Computed values

When 2H-SiC (P6₃mc, #186) (+0.8% biaxial strain in the (11-20) plane) is calculated with r²SCAN-L, the theoretical smallest valence-to-conduction band gap at the same k-point is 4.274 eV. As measured, unstrained SiC (3C, F-43m) has a smallest direct gap of 6.0 eV (298 K).
When delafossite AgAlO₂ (R-3m, #166) (at 12 GPa) is calculated with HSE06, the theoretical smallest valence-to-conduction band gap at the same k-point is 4.111 eV.
When Cs₂HgGeSe₄ (I-42m, #121) (-3.6% uniaxial strain along [110]) is calculated with r²SCAN50+SOC, the theoretical smallest valence-to-conduction band gap at the same k-point is 4.689 eV.
We ran HSE06 on CsInS₂ (I4/mcm, #140) and found that its theoretical smallest valence-to-conduction band gap at the same k-point is 3.239 eV and its hole effective mass (harmonic mean over directions) is 0.817 m₀.
We ran PBEsol on Mg3HgS2Te2 (P3m1) and found that its theoretical smallest valence-to-conduction band gap at the same k-point is 0.514 eV.
We ran revPBE0 on BeZnGe2N4 (I-4) and found that its theoretical smallest valence-to-conduction band gap at the same k-point is 4.523 eV.
When CsCaP (P4/nmm, #129) is calculated with PBE0, the theoretical smallest valence-to-conduction band gap at the same k-point is 3.523 eV.
We ran r2SCAN on Mg₃BN₃ (P4/mmm, #123) (+2.4% shear strain between [110] and [001]) and found that its theoretical smallest valence-to-conduction band gap at the same k-point is 0.875 eV.
When Sr₂AuAs (R3m, #160) is calculated with AK13, the theoretical smallest valence-to-conduction band gap at the same k-point is 1.491 eV.
We ran GW (G0W0@r²SCAN) on BiSbSSe2 (P3m1) (on the lattice of InSbSSe2) and found that its theoretical smallest valence-to-conduction band gap at the same k-point is 0.312 eV.
When TlInS₂-II (R-3m, #166) is calculated with HSE06, the theoretical smallest valence-to-conduction band gap at the same k-point is 1.836 eV. As measured, TlInS2 (layered, C2/c) has a smallest direct gap of 2.58 eV (10 K, absorption and reflection spectroscopy).
When AlBP₂ (P-4m2, #115) (on the lattice of AlBAs2) is calculated with r²SCAN0, the theoretical smallest valence-to-conduction band gap at the same k-point is 2.442 eV.